Computed values

compound  space group  case  measured  functional  remark  result
η-Hf3N2  R-3m  -  -  r²SCAN+D3(BJ)  -  density of states within about 0.2 eV of the Fermi energy 0.250 states/eV per atom
HfTe  No. 186  -  -  DFT (PBEsol)  doubtful: the k-mesh, or the interpolation on it, may be too coarse  density of states within about 0.2 eV of the Fermi energy 0.644 states/eV per atom; average Fermi velocity 1.686 10⁵ m/s
CsNaSn2Sb2  No. 164  -  -  WC  -  density of states within about 0.2 eV of the Fermi energy 0.463 states/eV per atom
TiPdNiGa  No. 216  fixed TiPdNiAl cell  -  DFT (PBEsol)  -  density of states within about 0.2 eV of the Fermi energy 0.828 states/eV per atom; average Fermi velocity 2.957 10⁵ m/s; highest spin moment of any atom 0.000 μB
V2Rh3Ir3  No. 187  -  -  HSE12s  -  density of states within about 0.2 eV of the Fermi energy 0.389 states/eV per atom
LaY2NC2  No. 164  (0001) biaxial strain, ε∥ = +2%, ε⊥ = 0  -  DFT (PBEsol)  -  density of states within about 0.2 eV of the Fermi energy 1.084 states/eV per atom; E(ε) − E(0) 11.32 meV per atom; mean biaxial stress (tension positive) 5.309 GPa
MgTaI4  No. 166  -  -  SCAN+rVV10  doubtful: a missing or small moment may come from starting with too little spin, or none  density of states within about 0.2 eV of the Fermi energy 0.367 states/eV per atom
MnCo3  R-3m  -  -  DFT (PBEsol)  doubtful  density of states within about 0.2 eV of the Fermi energy 1.566 states/eV per atom; average Fermi velocity 2.892 10⁵ m/s; spin polarization near the Fermi level -17.59 %; GH 132.0 GPa; Young's modulus E in the Hill approximation 329.3 GPa; elastic stiffness constant C11 439.4 GPa
Sr2ZnCd3Ge2Si2  No. 5  -  -  HISS  -  density of states within about 0.2 eV of the Fermi energy 0.158 states/eV per atom
LaZrCo2Ga2  No. 164  -  -  DFT (PBEsol)  -  density of states within about 0.2 eV of the Fermi energy 0.808 states/eV per atom; GH 48.58 GPa; Young's modulus E in the Hill approximation 125.9 GPa; elastic stiffness constant C11 194.4 GPa; elastic stiffness constant C12 92.50 GPa; elastic stiffness constant C13 55.07 GPa
Ca2RuGa3  No. 166  -  -  DFT-LDA  -  density of states within about 0.2 eV of the Fermi energy 0.604 states/eV per atom
hcp Au  -  -  -  WC+SOC  -  density of states within about 0.2 eV of the Fermi energy 0.323 states/eV per atom; average Fermi velocity 11.81 10⁵ m/s
BaIrAs2  No. 166  -  -  HSE06 hybrid DFT  -  density of states within about 0.2 eV of the Fermi energy 0.308 states/eV per atom; average Fermi velocity 5.819 10⁵ m/s
V2C  R-3m  -  -  HSE06 hybrid DFT  -  density of states within about 0.2 eV of the Fermi energy 0.602 states/eV per atom; average Fermi velocity 2.962 10⁵ m/s
YCo2SiAs  No. 107  -  -  HSE06 hybrid DFT  -  density of states within about 0.2 eV of the Fermi energy 0.303 states/eV per atom; spin polarization near the Fermi level -5.05 %; highest spin moment of any atom 1.044 μB
SrPd2Sn2  No. 12  -  -  r²SCAN+SOC  -  density of states within about 0.2 eV of the Fermi energy 0.430 states/eV per atom
TaZrC  P31m  -  -  optB86b-vdW  -  density of states within about 0.2 eV of the Fermi energy 0.703 states/eV per atom
AgPdH3  No. 194  fixed KPdH3 cell  -  HSE06 hybrid DFT  -  density of states within about 0.2 eV of the Fermi energy 0.082 states/eV per atom
ScGa3N3As  No. 156  -  -  DFT (PBEsol)  -  density of states within about 0.2 eV of the Fermi energy 0.079 states/eV per atom; GH 48.88 GPa; Young's modulus E in the Hill approximation 129.7 GPa; elastic stiffness constant C11 195.2 GPa; elastic stiffness constant C12 97.30 GPa; elastic stiffness constant C13 86.26 GPa
In3GaP2Sb2  No. 160  -  -  TPSS  -  density of states within about 0.2 eV of the Fermi energy 0.032 states/eV per atom
YZnGa  No. 186  12 GPa  -  HSE06 hybrid DFT  -  density of states within about 0.2 eV of the Fermi energy 0.099 states/eV per atom
MoAs  P-6m2  -3% uniaxial strain along [0001], other dimensions held  -  rMS-RPBEl  -  density of states within about 0.2 eV of the Fermi energy 0.442 states/eV per atom; average Fermi velocity 5.531 10⁵ m/s; direction-averaged ωp 5.067 eV; ωp (basal plane) 4.860 eV; c-axis unscreened plasma energy 5.458 eV; ρ × λ (directional average) 12.13 10⁻¹⁶ Ω m²
Hf2Mn3Fe  R-3m  +1% uniaxial strain along [0001]  -  OFR2  -  density of states within about 0.2 eV of the Fermi energy 0.784 states/eV per atom; spin polarization near the Fermi level 22.05 %; highest spin moment of any atom 1.725 μB
ScGe  No. 63  under biaxial strain of -0.8% in the (001) plane  -  DFT (PBEsol)  -  density of states within about 0.2 eV of the Fermi energy 0.507 states/eV per atom; average Fermi velocity 4.469 10⁵ m/s; E(ε) − E(0) 1.471 meV per atom; mean biaxial stress (tension positive) -1.712 GPa
MgTiRu2  No. 123  -  -  HSE06 hybrid DFT  -  density of states within about 0.2 eV of the Fermi energy 0.594 states/eV per atom; average Fermi velocity 5.607 10⁵ m/s
Ca2Cu2Sn  No. 65  fixed Y2Cu2Sn cell  -  HSE06 hybrid DFT  -  density of states within about 0.2 eV of the Fermi energy 0.432 states/eV per atom
Heusler TaCo2Al  -  (001) biaxial strain, ε∥ = -2.25%, ε⊥ = 0  unstrained TaCo2Al (Fm-3m): ordered moment = 0.75 μB (for Co)  M06-SX  -  density of states within about 0.2 eV of the Fermi energy 0.109 states/eV per atom; spin polarization near the Fermi level 98.12 %; highest spin moment of any atom 1.361 μB
Sc3Si2  No. 127  -  -  DFT-LDA  -  density of states within about 0.2 eV of the Fermi energy 1.037 states/eV per atom
Sr6AsN  No. 12  uniaxial strain ∥ [100]: -3%  -  TASK  -  density of states within about 0.2 eV of the Fermi energy 0.698 states/eV per atom
Hf5Ga2C3  No. 166  12 GPa  -  TASK  -  density of states within about 0.2 eV of the Fermi energy 0.197 states/eV per atom
Hf2Nb2VN5  No. 156  -  -  rSCAN  -  density of states within about 0.2 eV of the Fermi energy 0.351 states/eV per atom
V3WSi2C2  P3m1  -  -  r2SCAN meta-GGA  -  density of states within about 0.2 eV of the Fermi energy 0.552 states/eV per atom